Calculated properties

BaAg2S2 (I41/amd, #141) / PET-OMat-S (machine-learned potential) (remark: without LO-TO splitting) / highest optical phonon frequency at Γ: 323 cm⁻¹
YNiB2 (Amm2, #38), +0.75% uniaxial strain along [100] / DFT (LDA) / electronic density of states near the Fermi level (within about 0.2 eV): 0.647 states/eV per atom / mean magnitude of the group velocity on the Fermi surface: 2.591 10⁵ m/s
RbAu3Si (R3m, #160), +0.5% biaxial strain in the (11-20) plane / N12 (remark: without LO-TO splitting) / highest optical phonon frequency at Γ: 298 cm⁻¹
silver lanthanum molybdate (I-4, #82), at 15 GPa / RS-DDH+SOC / calculated E_g^dir: 3.548 eV
Ru2IrNi2Al5 (P4mm, #99), +3% uniaxial strain along [100], other dimensions held / r2SCAN-L / electronic density of states near the Fermi level (within about 0.2 eV): 0.424 states/eV per atom
Ti2GaB6 (R-3m, #166) / PET-OMat-S (machine-learned potential) / cell volume per atom: 9 Å^3/atom
HfPtS4 (P-3m1, #164) / rev-vdW-DF2 / cell volume per atom: 21 Å^3/atom
Al5P2As3 (Cm, #8) / DFT-PBEsol / calculated bandgap: 1.3 eV
copper metasilicate (Pmma, #51), +3% uniaxial strain along [010], other dimensions held / r2SCAN+rVV10 (remark: not the ground state) / magnetic moment per atom: 0.2 Bohr magnetons per atom
Y3Sc2Al2N7 (I4/mmm, #139) / r2SCAN+D3(BJ) / formation energy: -1.7 eV atom⁻¹
CdZn4SeTe4 (R3m, #160) / Stillinger-Weber (force field) / elastic stiffness constant C44: 21.59 GPa / Poisson's ratio from the Hill-averaged bulk and shear moduli: 0.319 / polycrystalline P-wave velocity: 3.822 km s⁻¹ / isotropic aggregate V_S: 1.969 km s⁻¹ / Debye characteristic temperature from elastic data: 215.7 K
T′-lanthanum cuprate, -1.5% biaxial strain in the (100) plane / CHGNet 0.3.0 (machine-learned potential) / cell volume per atom: 14 Å^3/atom [measured: unstrained La2CuO4 (Cmce): volume = 13.58 Å³/atom (diffraction)]
CaRuPb2O6 (R-3, #148) / SevenNet-l3i5 (machine-learned potential) / Voigt–Reuss–Hill shear modulus: 37.72 GPa / Young's modulus E in the Hill approximation: 100.2 GPa / elastic stiffness constant C11: 157.8 GPa / elastic stiffness constant C12: 83.33 GPa / elastic stiffness constant C13: 63.55 GPa / elastic stiffness constant C33: 143.0 GPa
La3In2 (I4/mmm) / DFT (LDA) / formation energy: -0.4 eV atom⁻¹
Na2LaInTe4 (P2/m) / MACE-MPA-0 (machine-learned potential) / incompressibility: 20 GPa
InSnIBr2 (C2/m, #12) / DFT-PBEsol / incompressibility: 12 GPa